First-principles data

Compound  Symmetry  Case  Functional  Remark  Result  measured
W3MoS7Te  -  sheet, -1.2% biaxial strain in its plane  Stillinger-Weber (force field)  -  energy relative to the unstrained cell 3.757 meV/atom; mean in-plane stress, positive in tension -1.770 N/m  -
GeS  -  free-standing 2D crystal, using the GeSe cell parameters  WC  -  calculated band gap 1.66 eV  -
C14 ZrMn2  P63/mmc  -  DFT (PBEsol)  -  formation energy -0.23 eV/atom  formation enthalpy = -74.1 kJ/mol (powder, high-temperature direct synthesis calorimetry)
one-dimensional long-period superstructure PdCu3  P4/mmm  -  DFT (PBEsol)  -  density of states within about 0.4 eV of the Fermi level 0.316 states/eV per atom  -
BeTe  F$\bar{4}$3m  -  DFT (PBEsol)  -  volume 22.1 Å³/atom  -
KFeZn$_3$F$_9$  P$\bar{6}$c2  -  PBE+U  -  volume 18.3 Å³/atom  -
Sn$_2$GeSe$_6$  P$\bar{3}$1m  biaxially strained by +1.2% in the (0001) plane  DFT-LDA  -  energy relative to the unstrained cell 2.441 meV/atom; mean in-plane stress, positive in tension 1.289 GPa  -
VFe$_3$N  Pm$\bar{3}$m  -  DFT-LDA  doubtful  net magnetic moment 0.18 μB/atom  -
2H-WSSe  -  -  MACE-MPA-0+D3(BJ) (machine-learned potential)  -  elastic constant C44 19.40 GPa; Poisson's ratio (Hill average) 0.212  -
AuSbS$_2$  C2/m  at 2 GPa  DFT (PBE)  -  density of states at the Fermi level 0.229 states/eV per atom  -
YTiGe  P4/nmm  -  DFT (PBE)  -  formation energy -0.70 eV/atom  -
zinc-blende HgSe  F-43m  -2.4% biaxial strain in the (111) plane  DFT-LDA  -  energy relative to the unstrained cell 8.945 meV/atom; mean in-plane stress, positive in tension -2.115 GPa  -
LiAgCl$_2$  R$\bar{3}$m  uniaxial strain ∥ [0001]: -3%  PBE+D3(BJ)  -  volume 18.7 Å³/atom  -
InTe  -  free-standing 2D crystal, biaxially strained in plane by +1%  DFT (PBE)  -  energy relative to the unstrained cell 1.089 meV/atom; mean in-plane stress, positive in tension 0.495 N/m  -
CuAu-ordered GaAlAs2  P-4m2  -  DFT (PBEsol)  -  volume 22.8 Å³/atom  -
AuGaCl4  C2/m  at 3 GPa  HSE06@PBE  -  calculated smallest direct gap 3.772 eV  -
SrHF  F$\bar{4}$3m  biaxially strained by -0.75% in the (001) plane  DFT (PBEsol)  -  volume 15.9 Å³/atom  -
InAsS$_4$  -  free-standing 2D crystal, biaxially strained in plane by +2%  DFT (PBE)  -  mean distance to the nearest neighbour 2.469 Å; height between the outermost atoms 2.870 Å; shortest distance from As to its first shell of neighbours 2.405 Å; longest distance from As to its first shell of neighbours 2.490 Å  -
TaCuAl$_2$  I4/mmm  under +2.25% shear between [100] and [001]  PET-OMat-S (machine-learned potential)  -  energy relative to the unstrained cell 1.235 meV/atom; shear stress 1.158 GPa  -
V$_3$Mn$_3$Sn$_2$  Pm  -  DFT (PBEsol)  -  lattice constant a 5.318 Å; lattice constant b 4.262 Å; lattice constant c 5.411 Å; density 8.222 g/cm³; mean distance to the nearest neighbour 2.418 Å; β of the conventional cell 113.9 °  -
ZnIn$_2$Te$_4$  I$\bar{4}$  -  DFT (PBEsol)  doubtful  mean electronic relative permittivity 11.11; long-wavelength refractive index (mean over directions) 3.332  -
PtSSe  P3m1  -  PBE+D3(BJ)  -  density 8.597 g/cm³; mean distance to the nearest neighbour 2.457 Å; lattice constant a 3.640 Å; lattice constant c 10.30 Å; mean distance from the Pt site to its 6 nearest neighbours 2.457 Å  -
CdZnAl$_4$O$_8$  F$\bar{4}$3m  -  DFT (PBEsol)  without LO-TO splitting  highest zone-center phonon frequency 815 cm-1  -
LiFeAs  P4/nmm  -  LAK  -  density of states within about 0.2 eV of the Fermi level 0.461 states/eV per atom; spin polarisation near the Fermi level -19.69 %; largest spin moment on one atom 2.823 μB  -